According to revTPSS, Fe2V (I4/mmm, No. 139) (remark: doubtful) has an electronic DOS in a window of about ±0.2 eV centered on the Fermi energy of 0.573 states/eV per atom, a Fermi-surface average of vF of 3.956 10⁵ m/s, a spin polarization near the Fermi level of 3.43 % and a maximum spin magnetic moment on a single atom of 2.067 μ_B.
At the optB88-vdW level, elpasolite Cs2LiYCl6 (Fm-3m) shows a calculated energy band gap of 4.86 eV. When Cs2LiYCl6 (Fm-3m) is measured, the band gap is 7.5 eV (estimate from optical spectroscopy).
According to DFT (r2SCAN), AlAsGa3N3 (Cm, No. 8) has a ρ of 5.369 g cm⁻³, a mean nearest-neighbour (NN) spacing of 2.011 Å, an a-axis lattice constant of 12.48 Å, a cell length b of 3.358 Å, a lattice parameter c of 5.830 Å and a conventional unit-cell parameter β of 116.6 degrees.
According to DFT (LDA), Ir2Pb3Sn (Pn-3m, No. 224) has an average volume per atom of 22.6 Å3/atom.